DFT results

When InZn₂LaAs(1 0 0) surface [#129] (4.7 Å thick) is calculated with PBE, the electron work function is 4.12 eV. We ran PBE on B2 PdLi(1 1 0) surface (4.2 Å thick) and found that its electron work function is 3.84 eV. We ran PW91 on hcp Cu(0001) surface (8.4 Å thick) and found that its electron work function is 4.49 eV. Experiment gives Cu (Fm-3m) a work function of 4.46 eV (polycrystal, contact potential). We ran PBE on the (010) surface of Pt2NiCd [C2/m] (8.3 Å film) and found that its electron work function is 4.54 eV. We ran SCAN on dhcp Al(0001) surface (16.4 Å thick) and found that its electron work function is 4.07 eV. In experiments on Al (fcc, Fm-3m), the work function is 4.08 eV. We ran LDA on the (100) surface of NiCuAl [I4mm] (7.3 Å film) and found that its electron work function is 4.64 eV. We ran r²SCAN on the (100) surface of HfZrO4 [Cmmm] (3.4 Å film) and found that its electron work function is 5.95 eV. When the (010) surface of TiCrO4 [Cmmm] (9.7 Å film) is calculated with WC, the electron work function is 5.88 eV. When Pb₂SeTe(11-20) surface [#166] (6.8 Å thick) is calculated with PBEsol, the electron work function is 4.39 eV. We ran r²SCAN on IrBa₂O₄(0 0 1) surface [#139] (19.6 Å thick) and found that its electron work function is 2.10 eV. We ran PBE on WGeSi(1 0 0) surface [#107] (9.9 Å thick) and found that its electron work function is 4.79 eV. When a (111) thin film of Bi₃La (slab thickness of about 9 Å) is calculated with r2SCAN+rVV10, the electron work function is 3.92 eV. We ran r²SCAN on tetragonal LaC₂(1 1 0) surface [#139] (11.0 Å thick) and found that its electron work function is 2.28 eV. We ran PBE on P substituting for Se (site 3 of 3) in a sheet of W2MoS3Se3 (16.7% P) (remark: doubtful) and found that its electron work function is 5.50 eV. When rock-salt NbC(0 0 1) surface [#225] (6.7 Å thick) is calculated with PBEsol, the electron work function is 3.47 eV. In experiments on NbC (Fm-3m), the work function is 4.02 eV (298 K). We ran LDA on NbTiN₂(0 0 1) surface [#141] (6.4 Å thick) (remark: doubtful) and found that its electron work function is 3.26 eV. We ran PBEsol on Cu₂NI(1 0 0) surface [#5] (7.0 Å thick) (remark: doubtful) and found that its electron work function is 5.42 eV. When the (100) surface of TiSe [Pnma] (12.8 Å film) is calculated with PBE, the electron work function is 4.54 eV. We ran PBEsol on NbZr₂C₂N(10-10) surface [#164] (11.2 Å thick) and found that its electron work function is 3.68 eV. When NiPdGe₂(0 1 0) surface [#26] (6.0 Å thick) is calculated with optB88-vdW (remark: doubtful), the electron work function is 4.26 eV. When bcc Cr(0 0 1) surface (7.0 Å thick) is calculated with LDA (remark: doubtful), the electron work function is 3.98 eV. As measured, Cr (Im-3m) has a work function of 4.4 eV (photoelectric). We ran rVV10 on a 2D sheet of graphite (C) [#194] (2-layer) (remark: doubtful) and found that its electron work function is 4.34 eV. In the lab, C (graphene monolayer, P63/mmc) shows a work function of 4.4 eV (monolayer, UPS). When NbHfO₄(1 0 0) surface [#59] (3.6 Å thick) is calculated with PBE, the electron work function is 3.38 eV. We ran LDA on the (110) surface of TiFe [Pm-3m] (12.4 Å film) and found that its electron work function is 4.53 eV.